orthorhombic In5Al2SbAs6 (Imm2, orthorhombic); DFT-PBEsol; volume: 27.4 Å^3/atom
hexagonal ZrWS4 (P-6m2, hexagonal); DFT (LDA); volume: 18.9 Å^3/atom
aluminum, biaxially strained by -2.4% in the (110) plane; MEAM (force field); volume: 16.2 Å^3/atom [expt.: unstrained Al (Fm-3m): volume 16.41 Å³/atom (diffraction)]
cubic CuNi4GaSe8 (F-43m, cubic), biaxially strained by -0.75% in the (110) plane; DFT-PBEsol; volume: 18.2 Å^3/atom
GaIn3As2Sb2 (P3m1); DFT-r2SCAN; volume: 30.3 Å^3/atom
hexagonal In2GaAlS6 (P-6m2, hexagonal), P = 4 GPa; MACE-MPA-0+D3(BJ) (machine-learned potential); volume: 19.8 Å^3/atom
Ru2CoCuAl2 (P4/mmm); DFT-PBE; volume: 12.8 Å^3/atom
TaWN2 (P-6m2); DFT-PBEsol; volume: 10.4 Å^3/atom
alpha-tin monoselenide (Pnma, orthorhombic); DFT (LDA); volume: 25.6 Å^3/atom [expt.: SnSe (Fm-3m): volume 27.27 Å³/atom (diffraction)]
hexagonal NaBeAs (P63/mmc, hexagonal); DFT-PBEsol; volume: 18.2 Å^3/atom [expt.: volume 18.85 Å³/atom (diffraction)]
rhombohedral Ta5CN4 (R-3m, rhombohedral), P = 3 GPa; DFT-PBEsol; volume: 10.5 Å^3/atom
CsLiZnF4 (P4/mmm), at 6 GPa; DFT-r2SCAN; volume: 14.3 Å^3/atom
cubic BST50 (Fm-3m, cubic), biaxially strained by +3% in the (111) plane; rigid-ion Morse (force field); volume: 13.0 Å^3/atom
tetragonal ordered ZnS0.5Se0.5 (P-4m2, tetragonal), biaxially strained by +1.6% in the (110) plane; PET-OMat-S+D3(BJ) (machine-learned potential); volume: 21.3 Å^3/atom
orthorhombic Ba2LaCo3O7 (Pmmm, orthorhombic); PET-OMat-S (machine-learned potential); volume: 14.4 Å^3/atom
tetragonal HfNi2Si2 (I4/mmm, tetragonal), biaxially strained by +2.4% in the (001) plane; DFT-PBE; volume: 13.9 Å^3/atom
Pb4SSe3 (P4/mmm); DFT-PBE; volume: 29.2 Å^3/atom
HfTiSi4 (Amm2), -1% uniaxial strain along [001]; DFT-PBE; volume: 15.4 Å^3/atom
orthorhombic Tl2Ge2Br3I3 (Pmmm, orthorhombic), P = 1.5 GPa; PET-OMat-S (machine-learned potential); volume: 35.4 Å^3/atom
SrCaHf2O6 (P4mm); DFT-r2SCAN; volume: 13.8 Å^3/atom
Na4SrS2F2 (P4/mmm); PBE+D3(BJ); volume: 25.5 Å^3/atom
rhombohedral chromium(III) telluride (R-3, rhombohedral), biaxially strained by -0.5% in the (11-20) plane; DFT-PBEsol; volume: 23.5 Å^3/atom [expt.: unstrained Cr2Te3 (P-31c): volume 24.27 Å³/atom (diffraction)]
MgCoO2 (Cm), +0.5% biaxial strain in the (100) plane; rigid-ion Morse (force field); volume: 12.1 Å^3/atom
rhombohedral ScAl5N6 (R3, rhombohedral), biaxially strained by +2% in the (11-20) plane; PET-OMAD-S (machine-learned potential); volume: 11.3 Å^3/atom
AgGaSeTe (P4mm); DFT-PBEsol; volume: 21.4 Å^3/atom
tetragonal ordered W0.75Mo0.25O3 (I4mm, tetragonal), +0.8% uniaxial strain parallel to [001]; PET-OMat-S (machine-learned potential); volume: 14.4 Å^3/atom
trigonal AgAlNF (P3m1, trigonal); optB88-vdW; volume: 16.1 Å^3/atom
tetragonal Hf2ZrNbS8 (P-42m, tetragonal), P = 5 GPa; MACE-MPA-0 (machine-learned potential); volume: 19.6 Å^3/atom
WMo2Si6 (C222), -3% uniaxial strain along [010]; PET-OMAD-S (machine-learned potential); volume: 13.0 Å^3/atom
monoclinic ZrTiSn2Te8 (P2/m, monoclinic); PBE+D3(BJ); volume: 29.6 Å^3/atom
cubic Li2AuBi (F-43m, cubic); DFT-PBEsol; volume: 18.8 Å^3/atom [expt.: volume 18.38 Å³/atom (diffraction)]
zinc-blende aluminum phosphide; DFT-r2SCAN; volume: 20.6 Å^3/atom